Computed values

GGA-PBEsol gives HfTaCN in P3m1, no. 156 (in the HfMoCN lattice) a density of states within about 0.2 eV of the Fermi energy of 0.432 states/eV per atom.

r²SCAN predicts that Ta6CrMo5 in Immm, no. 71 has a longest Cr–X distance (X = first-shell neighbor) of 2.753 angstrom.

r²SCAN gives TaTiCo2 in Pmmm (P4/mmm order) a calculated band gap of 0.00 eV.

HSE gives RuFeP4 in P2/m, no. 10 (biaxially strained by +2% in the (001) plane) a me* of 0.73 m_0.

HSE gives CaVF5 in Immm (remark: not the ground state) a net spin moment of 0.00 μ_B/atom.

GGA-PBEsol gives MnCoGe in P-62m a net spin moment of 1.27 μ_B/atom. As measured, MnCoGe (orthorhombic TiNiSi-type, Pnma) has a saturation moment per atom of 1.287 μB (literature measurement).

GGA-PBEsol predicts that LaCoPdSb2 in P4/nmm, no. 129 has a heat of formation of -0.80 eV per atom.

GGA-PBEsol gives MgGa2S4 in R3m a heat of formation of -0.84 eV per atom.

HISS predicts that La8Pt2Se2TeS3 in C2/m (-2.25% biaxial strain in the (100) plane) has a density of states within about 0.4 eV of the Fermi energy of 0.436 states/eV per atom, an energy relative to the unstrained structure of 17.03 meV/atom and a direction-averaged in-plane stress σip (positive for tension) of -4.685 GPa.

GGA-PBEsol predicts that Ti3Te4 in C2/m (at 4.5 GPa) (remark: doubtful: the average over energy may be far from the value at the Fermi level itself, and can even change the other way) has a density of states within about 0.2 eV of the Fermi energy of 0.705 states/eV per atom.

DFT-LDA gives Fr2KInCl6 in Fm-3m a calculated minimum direct band gap of 3.293 eV.

r2SCAN+rVV10 predicts that SnCdSeTe in R3m, no. 160 has a volume per atom of 27.0 A^3/atom.

r²SCAN predicts that TaPt6Ga in P4/mmm, no. 123 has a density of states within about 0.4 eV of the Fermi energy of 0.283 states/eV per atom.

GLLB-SC gives C4H5N3Se in P-1, no. 2 (in the C4H5N3S lattice) (remark: doubtful) a harmonic average of the effective mass of holes over crystal directions of 3.358 m_0.

r²SCAN predicts that ZnGe2O5 in P-1 has a theoretical density of 5.780 g/cm³, an average nearest-neighbor distance of 1.816 angstrom, a cell length a of 5.137 angstrom, a b of 5.447 angstrom, a c-axis length of 6.874 angstrom and a mean bond length between the Zn site and its 8 nearest neighbours of 2.392 angstrom.

r²SCAN predicts that Mg7MnO8 in P4/mmm has a volume per atom of 9.5 A^3/atom.

r²SCAN predicts that HfPtO4 in I4_1md, no. 109 has a heat of formation of -2.22 eV per atom.

PET-OMAD-S+D3(BJ) (machine-learned potential) gives HfW2S8 in P-3m1, no. 164 a c11 of 70.83 GPa, a c12 of 64.53 GPa, a c13 of 22.75 GPa, a c33 of 29.69 GPa and a c44 of 14.56 GPa.

GGA-PBEsol predicts that KBaP in F-43m, no. 216 (biaxially strained by +1.2% in the (110) plane) has a me* of 0.25 m_0.

r²SCAN predicts that Ba2Au5BiSb2 in P-4m2, no. 115 has a density of states within about 0.2 eV of the Fermi energy of 0.379 states/eV per atom.

GGA-PBEsol gives Sc2GeTe in P3m1, no. 156 (P3m1 configuration, 25% heteroatomic pairs) a density of states within about 0.4 eV of the Fermi energy of 0.516 states/eV per atom and an energy difference ΔE with respect to the P63/mmc ordered configuration of 130.8 meV/atom.

HSE predicts that La2NiGaO6 in C2/m (spins alternating (110) planes) has a calculated band gap of 2.06 eV.

HSE03 gives Ru4IrPdGe2 in P-4m2 (on the lattice of Fe4IrPdGe2) (remark: doubtful: it relaxed to a cell whose proportions differ from the given one's by over 8%) a calculated band gap of 0.00 eV.

rev-vdW-DF2 predicts that TiPtO4 in C2/m, no. 12 has a volume per atom of 11.9 A^3/atom.